Calculations on a B(N) center in WC-type WN (5.56% B doping) with r2SCAN meta-GGA yield a lattice parameter along the a axis of 2.865 Å, a unit-cell edge length c of 2.877 Å, a ⟨d⟩ from the doped site to its 6 NNs of 2.197 Å and a lattice volume change on a per-atom basis of 0.452 %. With r2SCAN meta-GGA, we obtain for Zr2Cu3Al in Fmmm (remark: doubtful) a lattice parameter along the a axis of 5.712 Å, a lattice parameter b of 8.755 Å and a unit-cell edge length c of 15.14 Å. Calculations on a Ba(Ca) center in CaBi2O6 in P-31m (1 of 6 replaced) with r2SCAN meta-GGA yield a lattice parameter along the a axis of 5.554 Å, a unit-cell edge length c of 5.125 Å, a ⟨d⟩ from the doped site to its 6 NNs of 2.601 Å and a lattice volume change on a per-atom basis of 3.233 %. Calculations on Fe4AlSi3 in P4/mmm with r2SCAN meta-GGA yield a lattice parameter along the a axis of 3.883 Å and a unit-cell edge length c of 5.505 Å. With r2SCAN meta-GGA, we obtain for SrCrF6 in R-3m a lattice parameter along the a axis of 7.103 Å, a unit-cell edge length c of 6.843 Å, a crystallographic density D_x of 4.226 g cm⁻³, a ⟨d_NN⟩ of 1.931 Å and a shortest interatomic distance d_min of 1.830 Å. Experiment gives it a = 7.109, c = 6.863 Å (diffraction). Calculations on perovskite YRuO3 with r2SCAN meta-GGA yield a lattice parameter along the a axis of 5.852 Å, a lattice parameter b of 7.545 Å, a unit-cell edge length c of 5.176 Å, a crystallographic density D_x of 6.916 g cm⁻³, a ⟨d_NN⟩ of 2.079 Å and a shortest interatomic distance d_min of 2.033 Å. Experimentally, YRuO3 (Pnma) has a = 5.825, b = 7.554, c = 5.209 Å (300 K, synchrotron X-ray powder refinement, on the paper's own axes). Calculations on an In(Ga) center (site 2 of 5) in Ga5Al3N8 in Pm (10% In doping) with HSE06 hybrid DFT yield a lattice parameter along the a axis of 5.137 Å, a lattice parameter b of 3.175 Å, a unit-cell edge length c of 11.01 Å, a ⟨d⟩ from the doped site to its 4 NNs of 2.094 Å and a lattice volume change on a per-atom basis of 2.054 %. Calculations on AgVF6 in C2/m with GGA-PBEsol yield a lattice parameter along the a axis of 9.551 Å, a lattice parameter b of 5.855 Å and a unit-cell edge length c of 5.546 Å. With r2SCAN meta-GGA, we obtain for Sb substituting for Ge (site 2 of 6) in Sn3Ge6Si in Cm (1 in 18) a lattice parameter along the a axis of 13.94 Å, a lattice parameter b of 4.250 Å, a unit-cell edge length c of 10.31 Å, a ⟨d⟩ from the doped site to its 4 NNs of 2.675 Å and a lattice volume change on a per-atom basis of 2.470 %. Calculations on Ti substituting for Sc in MgLaSc2Pd4 in R-3m (1 in 8) with r2SCAN meta-GGA yield a lattice parameter along the a axis of 4.535 Å, a unit-cell edge length c of 26.52 Å, a ⟨d⟩ from the doped site to its 7 NNs of 2.674 Å and a lattice volume change on a per-atom basis of -0.670 %. Calculations on a Pt(Ni) center in YRh2NiSi2 in Imma (1 of 6 replaced) with r2SCAN meta-GGA yield a lattice parameter along the a axis of 7.142 Å, a lattice parameter b of 9.167 Å, a unit-cell edge length c of 5.561 Å, a ⟨d⟩ from the doped site to its 4 NNs of 2.431 Å and a lattice volume change on a per-atom basis of 1.274 %. With r2SCAN meta-GGA, we obtain for As substituting for Pt in A15 Mo3Pt in Pm-3n (25% As) a lattice parameter along the a axis of 4.973 Å, a ⟨d⟩ from the doped site to its 12 NNs of 2.759 Å and a lattice volume change on a per-atom basis of -0.740 %. Calculations on a Fe(Co) center (site 5 of 5) in RuIr2Co9 in P-6m2 (2.78% Fe doping) with GGA-PBEsol yield a lattice parameter along the a axis of 2.572 Å, a unit-cell edge length c of 24.08 Å, a ⟨d⟩ from the doped site to its 12 NNs of 2.529 Å and a lattice volume change on a per-atom basis of -0.007 %. Calculations on Ba3Au8Sn3 in P-1 with r2SCAN meta-GGA yield a lattice parameter along the a axis of 4.703 Å, a lattice parameter b of 9.206 Å and a unit-cell edge length c of 9.488 Å. Calculations on an O(F) center (site 3 of 3) in CaVF5 in C2/c (1 of 20 replaced) with HSE06 hybrid DFT yield a lattice parameter along the a axis of 9.018 Å, a lattice parameter b of 6.500 Å, a unit-cell edge length c of 7.682 Å, a d_avg (doped site to nearest atom) of 1.601 Å and a lattice volume change on a per-atom basis of -0.553 %. With r2SCAN meta-GGA, we obtain for a Ge(Ga) center (next to 1 Ga, 5 Hf and 3 Zn) in Hf3ZnGa3 in C2/m (1 of 18 replaced) a lattice parameter along the a axis of 10.11 Å, a lattice parameter b of 3.946 Å, a unit-cell edge length c of 13.13 Å, a ⟨d⟩ from the doped site to its 9 NNs of 2.722 Å and a lattice volume change on a per-atom basis of -0.011 %.